{"compound": "Fe11 Si1", "space_group": "Cmmm", "system": "(010) slab, 17.7 Å film", "method": "hybrid DFT (HSE06)", "remark": "doubtful", "E_vac − EF [eV]": 4.7}
{"compound": "TaRu5Si4", "system": "(101) film, about 9 Å thick (on the ordered crystal's own axes), with Co for the outermost Ru", "method": "DFT (r2SCAN)", "computed electronic band gap [eV]": 0.0}
{"compound": "Au5Ag4", "space_group": "I4/mmm", "system": "Ga substituting for Au (next to 4 Ag and 8 Au), 1 in 15", "method": "hybrid DFT (HSE06)", "remark": "doubtful", "DOS within ~0.4 eV of EF [states/eV per atom]": 0.270}
{"compound": "Ga1 Ni1 Sc2", "system": "thin (110)-oriented layer, about 9 Å thick (on the ordered crystal's own axes), with Co for the outermost Ni", "method": "DFT (PBEsol)", "DOS within ~0.2 eV of EF [states/eV per atom]": 0.821}
{"compound": "NbBr2I2", "space_group": "Immm", "method": "r²SCAN+D3(BJ)", "cell parameter a [Å]": 7.620, "b lattice parameter [Å]": 8.576, "cell length c [Å]": 10.05}
{"compound": "SrScCuTe3", "space_group": "Cmcm", "system": "neutral Cu vacancy, 36-atom cell, from the pure elements", "method": "DFT (r2SCAN)", "E_form [eV]": 0.4}
{"compound": "MoB", "space_group": "I41/amd", "system": "(100) surface, 7.8 Å film", "method": "HSE12s", "DOS within ~0.2 eV of EF [states/eV per atom]": 0.526}
{"compound": "Mn1 Se4 Si1 Tl2", "space_group": "I4̄2m", "system": "(100) slab, 4.0 Å film", "method": "HISS", "remark": "not the ground state", "maximum atom-resolved spin moment [μ_B]": 4.607}
{"compound": "Sb11 Sn1", "space_group": "P3m1", "system": "neutral interstitial antimony, 48-atom cell", "method": "DFT (r2SCAN)", "DOS within ~0.4 eV of EF [states/eV per atom]": 0.294}
{"compound": "HfTi2Zn3", "space_group": "P4/mmm", "method": "DFT (PBEsol)", "computed electronic band gap [eV]": 0.0}
{"compound": "ordered IrGa₀.₂Al₀.₈", "space_group": "P4/mmm", "system": "neutral iridium vacancy (site 2 of 3), 40-atom cell", "method": "DFT (r2SCAN)", "DOS within ~0.4 eV of EF [states/eV per atom]": 0.215}
{"compound": "Au2 Ga1 Mn1", "space_group": "Fm3̄m", "system": "substitutional germanium on the gallium site, 1 in 8", "method": "AM05", "remark": "doubtful", "total spin moment ms of the cell [μ_B]": 32.39}
{"compound": "Al1 Ba1 Ge1 Zn2", "space_group": "I4mm", "system": "(100) slab, 13.3 Å film", "method": "DFT-LDA", "E_vac − EF [eV]": 2.9}
{"compound": "As5 Au1 Sr8", "space_group": "I4̄", "method": "DFT-LDA", "computed largest Eg near the Fermi energy [eV]": 0.902, "computed ε(lowest unoccupied) − ε(highest occupied) [eV]": 0.902}
{"compound": "C1 N4 Nb1 Zr4", "space_group": "Cm", "system": "neutral interstitial nitrogen, 30-atom cell, from the pure elements", "method": "hybrid DFT (HSE06)", "remark": "doubtful: it includes the strain energy of another functional's geometry", "E_form [eV]": 2.5}
{"compound": "ordered MoSe₁.₅Te₀.₅", "space_group": "Imm2", "method": "rev-vdW-DF2", "E_f [eV per atom]": -0.6}
{"compound": "Ag8 La1 Zn4", "space_group": "I4/mmm", "method": "r²SCAN+rVV10+SOC", "DOS within ~0.4 eV of EF [states/eV per atom]": 0.388}
{"compound": "Cs1 S2 Yb1", "space_group": "R3̄m", "system": "(112̄0) slab, 4.0 Å film", "method": "HSE12s", "remark": "doubtful: it includes the strain energy of another functional's geometry", "surface formation energy [J m⁻²]": 0.3}
{"compound": "Si3 W5", "space_group": "C2/c", "system": "substitutional rhenium on the tungsten site (6-fold site), 1 in 20", "method": "r²SCAN+SOC", "DOS within ~0.4 eV of EF [states/eV per atom]": 0.572}
{"compound": "SrMg2Ag4", "space_group": "I4/mmm", "system": "(100) surface, 7.2 Å film", "method": "DFT (r2SCAN)", "surface formation energy [J m⁻²]": 1.0}
{"compound": "NaLaTl2I6", "space_group": "R3", "system": "In substituting for Tl (site 1 of 2), 25% In", "method": "hybrid DFT (HSE06)", "cell parameter a [Å]": 8.569, "average bond length at the dopant site (6 nearest neighbors) [Å]": 3.521, "atomic volume change ΔΩ/Ω0 [%]": -0.216}
{"compound": "Cs2AgTlF6", "space_group": "Fm-3m", "system": "Ga substituting for Tl, 1 in 4", "method": "DFT (r2SCAN)", "cell parameter a [Å]": 9.081, "average bond length at the dopant site (6 nearest neighbors) [Å]": 1.922, "atomic volume change ΔΩ/Ω0 [%]": -2.415}
{"compound": "Ca2 Ga1 Ir1 O6", "space_group": "C2/m", "system": "substitutional aluminum on the gallium site, 1 in 4", "method": "DFT (r2SCAN)", "DOS within ~0.4 eV of EF [states/eV per atom]": 0.319, "spin polarization P close to the Fermi level [%]": -80.06, "total spin moment ms of the cell [μ_B]": 7.999, "maximum atom-resolved spin moment [μ_B]": 0.937}
{"compound": "Na2MgCoF6", "space_group": "R3", "method": "rVV10+U", "magnetization M [μB/atom]": 0.3}
{"compound": "Co1 Pd1 Ti1 Zr1", "system": "thin (110)-oriented layer, about 8 Å thick (on the ordered crystal's own axes), with Fe for the outermost Co", "method": "optB88-vdW", "computed electronic band gap [eV]": 0.0}
{"compound": "ordered Mg₀.₂₅Zn₀.₇₅Se₀.₂₅Te₀.₇₅", "space_group": "Cm", "system": "neutral interstitial magnesium, 32-atom cell, from the pure elements", "method": "hybrid DFT (HSE06)", "remark": "doubtful: it includes the strain energy of another functional's geometry", "E_form [eV]": 0.7}
{"compound": "monoclinic Ba₂BiTaO₆", "system": "substitutional nickel on the bismuth site, 1 in 4", "method": "DFT (PBEsol)", "substitutional energy [eV]": 2.1}
{"compound": "ordered GaTe₀.₅S₀.₅", "space_group": "C2/m", "system": "2D form, 2 layers", "method": "DFT-LDA", "computed electronic band gap [eV]": 1.0}
{"compound": "Ru4CoAl5", "space_group": "P4/mmm", "system": "(110) surface, 8.3 Å film", "method": "r²SCAN+rVV10", "computed electronic band gap [eV]": 0.0}
{"compound": "Ga1 Pd2 Sr2", "space_group": "Immm", "system": "(100) slab, 4.3 Å film", "method": "DFT (r2SCAN)", "surface formation energy [J m⁻²]": 0.7}
{"compound": "Ag3 Al1 Co2 Cu2", "space_group": "P4mm", "method": "DFT (r2SCAN)", "remark": "doubtful: the cell and its end members may not have kept one structure", "mixing energy relative to Co₂Cu₅Al and Co₂Ag₅Al in the Pmm2 structure [meV/atom]": 61.33}
{"compound": "stannite Cu₂CdGeSe₄", "system": "substitutional iodine on the selenium site, 1 in 16", "method": "DFT (r2SCAN)", "computed largest Eg near the Fermi energy [eV]": 0.232, "computed ε(lowest unoccupied) − ε(highest occupied) [eV]": 0.000, "expt.": "undoped Cu2CdGeSe4 (I-42m): band gap 1.29 eV (300 K)"}